First-principles data

yttrium thallium selenide YTlSe₂ (#194), (0001) in-plane biaxial strain of +2%
functional: PBEsol
calculated VBM–CBM gap: 1.07 eV

AsCd₂I (#122)
functional: HSE06
calculated VBM–CBM gap: 1.46 eV

H₂I₄NaRb (#23)
functional: HISS
calculated VBM–CBM gap: 4.94 eV

Ti4NbWAl6 (C2/m)
functional: HISS
calculated VBM–CBM gap: 0.00 eV

C₅NbSi₃Ta (#156), external pressure of 4.5 GPa
functional: HSE06
calculated VBM–CBM gap: 0.00 eV

ordered Al₀.₅Ga₀.₅N (#31)
functional: LC-ωPBE
calculated VBM–CBM gap: 9.85 eV

Zr₂Ti intermetallic (#139)
functional: HSE06
calculated VBM–CBM gap: 0.00 eV

magnesium scandium oxide MgSc₂O₄ (#227)
functional: DD-r²SCANH
calculated VBM–CBM gap: 6.82 eV

rubidium gold indium bromide Rb₂AuInBr₄ (#10)
functional: RS-DDH
calculated VBM–CBM gap: 4.41 eV

barium vanadium oxide Ba₂VO₄ (#139), (100) in-plane biaxial strain of +2%
functional: optB86b-vdW+U
calculated VBM–CBM gap: 1.05 eV

ZrAg5Sb (P4/mmm)
functional: HSE06
calculated VBM–CBM gap: 0.00 eV

ZrAu intermetallic (#123)
functional: N12
calculated VBM–CBM gap: 0.00 eV

ZnSe (zinc monoselenide) (#194)
functional: r2SCAN
calculated VBM–CBM gap: 0.00 eV
experimental value: ZnSe (zincblende, F-43m): band gap 2.7 eV (298 K)

InAl4N5 (R-3m), +1.6% biaxial strain in the (0001) plane
functional: PBEsol
calculated VBM–CBM gap: 2.64 eV
experimental value: Al0.8In0.2N (alloy, P63mc): band gap 4.44 eV (film, in the basal plane, 300 K, spectroscopic ellipsometry)

CaMg5As4 (P-3m1), -4.5% biaxial strain in the (10-10) plane, other dimensions held
functional: HSE06
calculated VBM–CBM gap: 1.39 eV

Ca₂GeI₆ (#166)
functional: DSH
remark: doubtful: the k-mesh, or the interpolation on it, may be too coarse
calculated VBM–CBM gap: 4.03 eV

Br₂I₄NaRb₂Rh (#12)
functional: HISS
calculated VBM–CBM gap: 2.60 eV

KTaF₆ (potassium hexafluorotantalate(V)) (#148)
functional: DD-PBE0
calculated VBM–CBM gap: 13.80 eV

Pb2ZnSe2Te (P-3m1), on the lattice of Pb2CdSe2Te
functional: HSE06
calculated VBM–CBM gap: 0.49 eV

scandium indium aluminum nitride ScIn₂AlN₄ (#65), under uniaxial strain of -3% in the [001] direction
functional: r2SCAN
calculated VBM–CBM gap: 1.49 eV

LiCdP (R-3m)
functional: PBEsol
calculated VBM–CBM gap: 0.87 eV
experimental value: LiCdP (half-Heusler, F-43m): band gap 1.3 eV

BaBrSe (#71), uniaxial strain ∥ [010]: -4.5%, transverse dimensions constant
functional: PBEsol
calculated VBM–CBM gap: 1.18 eV

B3N2P (I-4m2), +1.5% biaxial strain in the (110) plane, other dimensions held
functional: LDA
calculated VBM–CBM gap: 1.14 eV

Y₂PtPd intermetallic (#225)
functional: HSEsol
calculated VBM–CBM gap: 0.00 eV